Simulation summary

DFT (LDA) predicts that a zirconium atom occupying a gold lattice site (Zr_Au) in auricupride (AuCu3) (1 in 8) has a DOS within ~0.4 eV of EF of 0.335 states/eV per atom. DFT-HSE06 predicts that a neutral aluminum-on-gallium antisite defect (Al_Ga) (next to 4 N) in trigonal Ga2Al6N7P [P3m1] (48-atom cell) has a DOS within ~0.4 eV of EF of 0.045 states/eV per atom. rMS-RPBEl predicts that a neutral vanadium vacancy (Vac_V) (site 3 of 4) in cubic V15Al [Pm-3m] (32-atom cell) has a DOS within ~0.4 eV of EF of 1.370 states/eV per atom. AM05 predicts that monoclinic Cu2BiO4 [C2/c] has a DOS within ~0.4 eV of EF of 0.476 states/eV per atom, a degree of spin polarisation around EF of 1.50 % and a largest local spin magnetic moment μ_spin of 0.022 μ_B. DFT-HSE06 predicts that face-centered cubic Au has a DOS within ~0.4 eV of EF of 0.245 states/eV per atom. r2SCAN+D3(BJ) gives As8Te3 [C2/m] (remark: doubtful: the average over energy may be far from the value at the Fermi level itself, and can even change the other way) a DOS within ~0.4 eV of EF of 0.194 states/eV per atom. rev-vdW-DF2 predicts that tetragonal Ba2Cd [I4/mmm] has a DOS within ~0.4 eV of EF of 0.982 states/eV per atom. DFT-PBEsol gives a neutral copper vacancy (V_Cu) (next to 10 Cu) in triclinic YCu11Zn [P-1] (26-atom cell) a DOS within ~0.4 eV of EF of 0.376 states/eV per atom. DFT-PBEsol predicts that the (010) surface of Ca2Cu2Sn [C2/c] (5.6 Å film) has a DOS within ~0.4 eV of EF of 0.585 states/eV per atom. DFT-PBEsol predicts that cubic WMnRu2 [Fm-3m] has a DOS within ~0.4 eV of EF of 0.592 states/eV per atom, a degree of spin polarisation around EF of 20.12 % and a largest local spin magnetic moment μ_spin of 3.530 μ_B. TASK gives pyrite-type IrS2 a DOS within ~0.4 eV of EF of 0.635 states/eV per atom. DFT-PBEsol gives rhombohedral Ni3C a DOS within ~0.4 eV of EF of 0.621 states/eV per atom. DFT-r2SCAN predicts that Mg2AuAg [P4/mmm] has a DOS within ~0.4 eV of EF of 0.271 states/eV per atom. DFT-HSE06 predicts that a tantalum atom occupying a titanium lattice site (Ta_Ti) in B11 TiAg [P4/nmm] (1 in 16) has a DOS within ~0.4 eV of EF of 0.370 states/eV per atom. DFT-PBEsol predicts that a lithium atom occupying a platinum lattice site (Li_Pt) (site 2 of 2) in D024 TiPt3 (1 in 24) has a DOS within ~0.4 eV of EF of 0.545 states/eV per atom. DFT-r2SCAN predicts that triclinic Sn3Si4C3 [P1] has a DOS within ~0.4 eV of EF of 0.181 states/eV per atom. DFT-r2SCAN gives a manganese atom occupying a chromium lattice site (Mn_Cr) in tetragonal NiCr2Te4 [I41/amd] (1 in 8) (remark: doubtful) a DOS within ~0.4 eV of EF of 0.524 states/eV per atom, a degree of spin polarisation around EF of 41.31 %, a cell spin magnetic moment of 20.07 μ_B and a largest local spin magnetic moment μ_spin of 3.909 μ_B. DFT (LDA) predicts that a neutral nickel vacancy (V_Ni) (site 8 of 8) in gamma-Ni31Si12 (43-atom cell) has a DOS within ~0.4 eV of EF of 0.702 states/eV per atom. DFT-r2SCAN predicts that a lead atom occupying a hafnium lattice site (Pb_Hf) in tetragonal Hf2Si [I4/mcm] (1 in 16) has a DOS within ~0.4 eV of EF of 0.428 states/eV per atom. r2SCAN+rVV10 gives a palladium atom occupying a nickel lattice site (Pd_Ni) (site 1 of 5) in tetragonal TaNi14Ga [P4/mmm] (1 in 28) a DOS within ~0.4 eV of EF of 0.991 states/eV per atom, a degree of spin polarisation around EF of -61.63 %, a cell spin magnetic moment of 12.4 μ_B and a largest local spin magnetic moment μ_spin of 0.948 μ_B. DFT-PBEsol gives orthorhombic LuPtSi [Fdd2] (remark: doubtful: it relaxed to a cell whose proportions differ from the given one's by over 8%) a DOS within ~0.4 eV of EF of 0.570 states/eV per atom. DFT-PBEsol gives a tantalum atom occupying a scandium lattice site (Ta_Sc) (next to 4 Ag, 3 Ga and 1 Zn) in rhombohedral Sc4Ag2ZnGa [R-3m] (1 in 16) a DOS within ~0.4 eV of EF of 0.917 states/eV per atom. r2SCAN+D3(BJ) gives trigonal RhNi3Se8 [P-3m1] a DOS within ~0.4 eV of EF of 0.365 states/eV per atom. DFT (LDA) predicts that a bromine atom occupying a boron lattice site (Br_B) in AlB2-type MgB2 (1 in 48) has a DOS within ~0.4 eV of EF of 0.203 states/eV per atom. DFT-PBEsol predicts that monoclinic Sr9YAg4Zn2 [Cm] (far pair) has a DOS within ~0.4 eV of EF of 0.874 states/eV per atom and an E(pair) − E(isolated defects) of -0.039 eV. DFT-r2SCAN predicts that a neutral gold-on-vanadium antisite defect (Au_V) in tetragonal VAu3 [I4/mmm] (32-atom cell) has a DOS within ~0.4 eV of EF of 0.603 states/eV per atom, a degree of spin polarisation around EF of 4.44 %, a cell spin magnetic moment of 3.003 μ_B and a largest local spin magnetic moment μ_spin of 2.639 μ_B. AM05 predicts that trigonal BaMgZn2Al2 [P-3m1] has a DOS within ~0.4 eV of EF of 0.472 states/eV per atom. r2SCAN+D3(BJ) gives a selenium atom occupying a sulfur lattice site (Se_S) (next to 2 Mo and 1 Zr) in orthorhombic Zr2WMoS8 [Pmm2] (1 in 16) a DOS within ~0.4 eV of EF of 0.500 states/eV per atom. DFT-PBEsol gives Sc4SnC2Se [P-6m2] a DOS within ~0.4 eV of EF of 0.266 states/eV per atom. As measured, La2NiO4 (Cmce) has an ordered moment of 1.7 μB (for Ni, roughly, by neutron diffraction). DFT-PBEsol gives orthorhombic La2NiO4 [Cmce] (remark: doubtful: the moment doesn't fit the electron count, so bands are partly filled on this k-mesh) a DOS within ~0.4 eV of EF of 0.271 states/eV per atom, a degree of spin polarisation around EF of -44.11 % and a largest local spin magnetic moment μ_spin of 0.495 μ_B. MS1 gives a barium atom occupying a potassium lattice site (Ba_K) in tetragonal KNa2CrO4 [I-42m] (1 in 4) a DOS within ~0.4 eV of EF of 0.221 states/eV per atom, a degree of spin polarisation around EF of 100 %, a cell spin magnetic moment of 5 μ_B and a largest local spin magnetic moment μ_spin of 1.214 μ_B. DFT-HSE06 gives a manganese atom occupying a titanium lattice site (Mn_Ti) (site 1 of 3) in trigonal Ti10Ga6N [P-31m] (1 in 20) a DOS within ~0.4 eV of EF of 0.566 states/eV per atom.